Computed values

Compound; Symmetry; Functional; Remark; Volume [Å³/atom]; measured
B1 indium(III) nitride; -; LAK; -; 13; InN (P63mc): volume = 15.39 Å³/atom (diffraction)
hexagonal indium zinc sulfide; P63mc; r2SCAN+D3(BJ)-ATM; -; 23; volume = 22.63 Å³/atom (diffraction)
ordered Sn0.5Ge0.5S0.5Te0.5; R3m; PET-MAD-S 1.6 (machine-learned potential); doubtful: it relaxed to a cell whose proportions differ from the given one's by over 8%; 27; -
tetradymite Bi2Te2S; -; r2SCAN+D3(BJ); -; 32; volume = 32.29 Å³/atom (diffraction)
3R-tungsten disulphide; -; SevenNet-l3i5+D3(BJ) (machine-learned potential); -; 17; volume = 17.74 Å³/atom (diffraction)
CaBe2As2; C2/m; PBE+D3; -; 17; -
Rb2ScTlCl6; Fm-3m; LDA; -; 30; -
AlSe; C2/m; r2SCAN+D3(BJ); -; 26; -
Ca3CdO4; P4/mmm; SevenNet-l3i5 (machine-learned potential); -; 14; -
ordered Sn0.25Si0.75; P3m1; SevenNet-0 (machine-learned potential); -; 24; -
ordered Hf0.5Ti0.5O2; P2/c; PBEsol; -; 13; -
ZrWN2; P-6m2; SevenNet-l3i5 (machine-learned potential); -; 13; -
beta-tin(IV) nitride; -; PBE; -; 17; -
SnPb2HgSeTe3; Pm; PBEsol; -; 31; -
Mg3ZnSO3; Amm2; PBEsol; -; 11; -
hexagonal cadmium(II) telluride; -; bond-order (force field); -; 34; CdTe (F-43m): volume = 34.01 Å³/atom (diffraction)
SnTiO4; I41md; PET-OMAD-S (machine-learned potential); -; 11; -
In2SiGeO7; Cm; PBEsol; -; 12; -
GaAl2N3; P-3m1; PET-OMAD-S (machine-learned potential); -; 9; -
MgZn5O6; P31m; PBE; -; 12; -
BiSb3Se2Te4; Cm; PBE+D3(BJ); -; 30; -
tetragonal gamma-lithium metaaluminate; -; PBEsol; -; 10; volume = 10.43 Å³/atom (345 K, diffraction)
TiMo5; P4/mmm; PW91; -; 16; -
GeSb2S2Te2; R3m; rVV10; -; 28; -